{"formula": "beta-Sn", "sg": "I41/amd", "case": "+3% uniaxial strain along [110]", "xc": "PET-OMat-S (machine-learned potential)", "average volume per atom [Å³ per atom]": 28.8, "measured": "unstrained Sn (I41/amd): volume = 27.06 Å³/atom (298 K, diffraction)"}
{"formula": "PbS2Sn", "sg": "R-3m", "xc": "MS1", "average volume per atom [Å³ per atom]": 25.7}